Calculated properties

| Formula | Space group | Functional | Lattice constant a [angstrom] | b-axis length [angstrom] | Unit-cell parameter c [angstrom] | experimental value |
|---|---|---|---|---|---|---|
| orthorhombic YNiSi₃ | Cmmm | PBE0 | 3.908 | 20.903 | 3.935 | a = 3.93, b = 21.021, c = 3.96 Å (single crystal, single-crystal X-ray diffraction, on the paper's own axes) |